r2SCAN+D3(BJ)-ATM gives Na2LiPO4 (space group I-42m, #121) a calculated E_gap of 4.6 eV.
r²SCAN gives Mn4Fe2GeSi (space group P-4m2) (at 8 GPa) (remark: doubtful) a magnetization M of 0.5 Bohr magnetons per atom.
GGA-PBEsol gives Ag2Te (space group Cmcm) a lowest optical-branch frequency at the BZ center (negative for an imaginary mode) of 17.54 1/cm.
r2SCAN+D3(BJ) gives LiYCl4 (space group C2/m) (+2% uniaxial strain along [010], other dimensions held) an E_strain of 1.717 meV atom⁻¹ and a uniaxial tensile stress (negative in compression) of 1.087 GPa.
WC gives tetragonal perovskite SRO (space group I4/mcm, #140) ((110) in-plane biaxial strain of -1%) a DOS within ~0.2 eV of EF of 0.553 states/eV per atom, a spin polarization near the Fermi level of -13.71 % and a maximum site-projected spin moment of 0.968 μ_B. In experiments on SrRuO3 (Pnma), the ordered moment is 1.4 μB (for Ru, at a low temperature, by neutron diffraction, on a powder).
SevenNet-l3i5 (machine-learned potential) predicts that InAl3N3P (space group P3m1, #156) has a formation energy from the elements of -0.6 eV/atom.
r²SCAN predicts that ZnSiPSb (space group Cc, #9) ((001) in-plane biaxial strain of -0.75%) (remark: without LO-TO splitting) has a highest-frequency Γ mode without LO–TO splitting of 461 1/cm.
HSE gives Sr3PbO4 (space group Amm2) (+3% biaxial strain in the (100) plane) a calculated min. direct gap of 2.822 eV.
r²SCAN gives KClF6 (space group R-3) (+0.75% uniaxial strain along [11-20]) (remark: without LO-TO splitting) a highest-frequency Γ mode without LO–TO splitting of 573 1/cm.
GGA-PBEsol predicts that PtCu2Al (space group I-4m2) has a C13 of 170.7 GPa, a C33 of 233.2 GPa, a C44 of 79.98 GPa, a νH of 0.360, a longitudinal wave velocity of the polycrystalline aggregate of 4.837 km s⁻¹ and a transverse elastic wave velocity in the polycrystal of 2.261 km s⁻¹.
r²SCAN gives Zn2STe (space group C2, #5) an εs of 10.
vdW-DF3-opt1 predicts that silver cadmium aluminum sulfide (AgCd2AlS4) (space group I-42m, #121) has a CBM effective mass of 0.16 m₀.
TASK predicts that WTe2O8 (space group P-3m1) has a DOS within ~0.4 eV of EF of 0.203 states/eV per atom.
GGA-PBEsol predicts that the Ti-Ta-Pd-Al compound TiTaPdAl3 (space group Amm2, #38) (remark: without LO-TO splitting) has a highest-frequency Γ mode without LO–TO splitting of 353 1/cm.
optB88-vdW predicts that TiPt2S2Se4 (space group P3m1) (-1% biaxial strain in the (0001) plane) has a DOS within ~0.2 eV of EF of 0.229 states/eV per atom.
PET-OMAD-S (machine-learned potential) predicts that the Y-Sc-Ag compound YSc3Ag4 (space group Im-3m, #229) has a Voigt–Reuss–Hill shear modulus of 29.76 GPa, a Young's modulus E in the Hill approximation of 79.43 GPa, a highest Γ-point phonon frequency of the simulation cell of 198.6 1/cm, an E_mix (ref. YAg and ScAg, both Pm-3m) of 19.89 meV atom⁻¹, a νH of 0.335 and a longitudinal wave velocity of the polycrystalline aggregate of 4.223 km s⁻¹.